| formula | space group | case | functional | result | lab value |
|---|---|---|---|---|---|
| Hg4S2SeTe | P3m1, trigonal | P3m1 ordered phase, 10% dissimilar pairs | Stillinger-Weber (force field) | cell volume per atom 27.7 Å³/atom | - |
| LaBiFe2O6 | R32 | -0.8% biaxial strain in the (0001) plane | DFT (PBEsol) | a 5.417 Å; lattice parameter c 13.10 Å; crystal density 8.312 g/cc; average distance from each atom to its closest neighbor 2.024 Å; distance from oxygen to the closest atom in its first coordination shell 1.924 Å; distance from oxygen to the furthest atom in its first coordination sphere 1.942 Å | - |
| BaCuP | P63/mmc, hexagonal | - | DFT-LDA | a 4.090 Å; lattice parameter c 9.152 Å; crystal density 5.809 g/cc; average distance from each atom to its closest neighbor 2.670 Å; distance from barium to the closest atom in its first coordination shell 3.288 Å; distance from barium to the furthest atom in its first coordination sphere 3.288 Å | a = 4.239 Å (X-ray diffraction) |
| Ta7WC6Si2 | Cm, monoclinic | - | LAK | N(E) within ~0.4 eV of EF 0.339 states/eV per atom | - |
| Ni4Bi3Sb | P-6m2, hexagonal | [1-100] axis strained uniaxially by -1.5% | DFT (PBEsol) | cell volume per atom 18.3 Å³/atom | - |
| Ge4S2SeTe | Pm | +2% biaxial strain in the (001) plane | rev-vdW-DF2 | distance from sulfur to the furthest atom in its first coordination sphere 2.525 Å; εzz (z normal to the (001) plane) -1.308 % | - |
| metacinnabar (mercury sulfide) | - | - | DFT (PBE) | vL (polycrystal) 3.161 km/s; transverse elastic wave velocity in the polycrystal 1.472 km/s; Debye characteristic temperature from elastic data 164.4 K | HgS (cinnabar, P3121): longitudinal speed of sound = 2.4 km/s, transverse speed of sound = 1.27 km/s; HgS (phase not stated): Debye temperature = 152 K (calorimetric, extrapolated to 0 K) |
| scandium chloride (ScCl3) | R-3, rhombohedral | ε_biax = +3% in the (0001) plane | PBE+D3(BJ) | εzz (z normal to the (0001) plane) -0.904 % | - |
| GeSc4Te7 | P-3m1, trigonal | - | rVV10 | bulk modulus B0 33 GPa | - |
| ThNi2 | P6/mmm | - | PET-OMat-S (machine-learned potential) | E_f -0.43 eV atom⁻¹ | - |
| tin nitride (Sn3N4) | I-43d, cubic | - | MACE-MPA-0 (machine-learned potential) | polycrystalline shear modulus in the Voigt-Reuss-Hill approximation 39.65 GPa; Young's modulus E in the Hill approximation 106.3 GPa; total energy with respect to the P63/m structure 23.89 meV atom⁻¹ | Sn3N4 (γ, spinel, Fd-3m): shear modulus = 64 GPa (nanoindentation) |
| BaSrHf2O6 | Cmmm, orthorhombic | [100] axis strained uniaxially by +1.5% | AM05 | computed lowest direct bandgap 3.712 eV | - |
| Ni2PdSn | Fm-3m, cubic | - | DFT-LDA | density of states at the Fermi energy 0.614 states/eV per atom; mean Fermi speed 5.618 10⁵ m/s | - |
| Ge3Br2I4 | P-3m1, trigonal | - | DFT-LDA | elastic modulus C13 11.09 GPa; elastic modulus C33 26.55 GPa; elastic modulus C44 6.49 GPa; Voigt-Reuss-Hill Poisson ratio ν_VRH 0.285 | - |
| Mg2Cd2ZnHgTe6 | C2, monoclinic | - | r2SCAN meta-GGA | harmonic mean of the directional hole effective masses 0.266 mₑ | - |
| HfTa2NbN4 | P3m1, trigonal | P3m1 ordered phase, 20% dissimilar pairs | DFT (PBEsol) | cell volume per atom 10.6 Å³/atom | - |